DFT results

Q: What does OFR2 give for NpBr4 (space group I41/amd) (+2.25% biaxial strain in the (100) plane)?
A: The largest local magnetic moment (spin contribution) is 3.185 μB.

Task: estimate the PBEsol result for perovskite FeTiO3 (space group Pnma) (remark: not the ground state).
Answer: largest local magnetic moment (spin contribution) 3.579 μB
In the lab, FeTiO3 (ilmenite, R-3) shows an ordered moment of 4 μB (for Fe).

Task: estimate the PBEsol result for MgMn4SeTe4 (space group R3m).
Answer: largest local magnetic moment (spin contribution) 4.331 μB

Q: What does MS1 give for VGaF3 (space group Pm-3m)?
A: The largest local magnetic moment (spin contribution) is 2.661 μB.

Q: What does HSE06 give for Ca2CrVO6 (space group C2/m) (at the lattice parameters of Ca2CrTaO6)?
A: The largest local magnetic moment (spin contribution) is 2.804 μB.

Q: What does PBEsol+D3 give for CuF3 (space group C2/m) (+4.5% shear, axes [010] and [001]) (remark: doubtful: the cell isn't fully relaxed)?
A: The largest local magnetic moment (spin contribution) is 1.065 μB, the energy difference ΔE with respect to the unstrained lattice is 2.992 meV/atom and the τ is 0.439 GPa.

Q: What does HSE06 give for BaLiNiF6 (space group C2)?
A: The largest local magnetic moment (spin contribution) is 0.868 μB.

Q: What does HISS give for Mn2Fe3GaS8 (space group R-3m)?
A: The largest local magnetic moment (spin contribution) is 4.440 μB.

Q: What does HISS give for Mn2CoS2O4 (space group Cm) (-1.6% strain applied along the [010] axis)?
A: The largest local magnetic moment (spin contribution) is 2.943 μB.

Q: What does TASK give for BaMoV2O8 (space group P-3m1)?
A: The largest local magnetic moment (spin contribution) is 1.505 μB.

Task: estimate the r2SCANh result for MnGeBr4 (space group C2/m) (on the lattice of MnGeCl4).
Answer: largest local magnetic moment (spin contribution) 4.588 μB

Task: estimate the HSE06+D3(BJ) result for C14H8CuN6O2 (space group P-1) (at 3 GPa).
Answer: largest local magnetic moment (spin contribution) 0.657 μB

Q: What does HSE06 give for Zn5CuSiO8 (space group Immm)?
A: The largest local magnetic moment (spin contribution) is 0.720 μB.

Task: estimate the HSE06 result for CdMn3Se2Te2 (space group R3m) (at a pressure of 1.5 GPa) (remark: not the ground state).
Answer: largest local magnetic moment (spin contribution) 4.650 μB

Q: What does HSE06 give for Lu3MnFeSb3O14 (space group R-3m) (remark: not the ground state)?
A: The largest local magnetic moment (spin contribution) is 4.572 μB.

Task: estimate the HSE06 result for U3ReO12 (space group Im-3m) (+2.25% equibiaxial strain in (110)).
Answer: largest local magnetic moment (spin contribution) 0.344 μB

Task: estimate the PBEsol+SOC result for Ba3FeSn2O9 (space group P-3m1) (at a pressure of 2.5 GPa) (remark: doubtful: the smearing may have much effect on the result).
Answer: largest local magnetic moment (spin contribution) 3.194 μB

Task: estimate the PBEsol+SOC result for Li2MnCl4 (space group I-4).
Answer: largest local magnetic moment (spin contribution) 4.380 μB and largest magnitude of the atomic orbital moment μ_L 0.003 μB

Q: What does PBEsol give for MnPbTeO6 (space group P312) (remark: not the ground state)?
A: The largest local magnetic moment (spin contribution) is 2.640 μB and the harmonic average of the effective mass of holes over crystal directions is 2.146 m_e.

Task: estimate the HLE17 result for VO2 (space group I41/a) (on the lattice of NbO2).
Answer: largest local magnetic moment (spin contribution) 1.257 μB

Q: What does M06-SX give for CrAsSe (space group Pca21) (spins up-down-up-down)?
A: The largest local magnetic moment (spin contribution) is 3.335 μB and the ΔE relative to the FM-initialised state is 73.04 meV per Cr atom.

Task: estimate the mTASK result for Mg3MnO4 (space group Cmmm).
Answer: largest local magnetic moment (spin contribution) 4.609 μB

Q: What does MGGAC give for CrTeBr (space group R3m)?
A: The largest local magnetic moment (spin contribution) is 3.351 μB.

Q: What does PBEsol+U give for wurtz-stannite Cu2FeSiS4 (AFM ↑↓↑↓)?
A: The largest local magnetic moment (spin contribution) is 3.305 μB and the ΔE vs. the FM-start solution is -1.832 meV per Fe atom.
As measured, Cu2FeSiS4 (Pmn21) has an ordered moment of 2.9 μB (for Fe, give or take 0.1, at 2 K, by neutron diffraction, on a powder).

Task: estimate the r2SCAN result for Pd5Ni (space group P-62m).
Answer: largest local magnetic moment (spin contribution) 1.183 μB

Q: What does HSE06 give for LiLa2RuO6 (space group P2_1/c) (+1% strain applied along the [100] axis)?
A: The largest local magnetic moment (spin contribution) is 2.128 μB.
When unstrained LiLa2RuO6 (P21/c) is measured, the ordered moment is 2.2 μB (powder, for Ru, neutron diffraction).

Task: estimate the vdW-DF2 result for Mn3NbZn8 (space group P3m1) (remark: doubtful: the result may owe much to the strain of another method's geometry).
Answer: largest local magnetic moment (spin contribution) 3.471 μB

Task: estimate the rVV10+SOC result for NdOAt (space group P4/nmm).
Answer: largest local magnetic moment (spin contribution) 2.890 μB and largest magnitude of the atomic orbital moment μ_L 2.347 μB

Q: What does r2SCAN give for Ca2Co2CuO5 (space group Amm2) (+2% (001) biaxial strain, out-of-plane dimension fixed)?
A: The largest local magnetic moment (spin contribution) is 2.259 μB, the energy difference ΔE with respect to the unstrained lattice is 10.25 meV/atom and the average in-plane normal stress (+ tensile, − compressive) is 4.368 GPa.

Task: estimate the HSE06 result for LaMnSbO6 (space group P312) (at a pressure of 9 GPa).
Answer: largest local magnetic moment (spin contribution) 2.716 μB

Task: estimate the BEEF-vdW result for TbPtP (space group F-43m).
Answer: largest local magnetic moment (spin contribution) 5.752 μB

Q: What does HSE06 give for Ce3ZnN (space group P4/mmm) (at the lattice parameters of La3ZnN)?
A: The largest local magnetic moment (spin contribution) is 0.983 μB.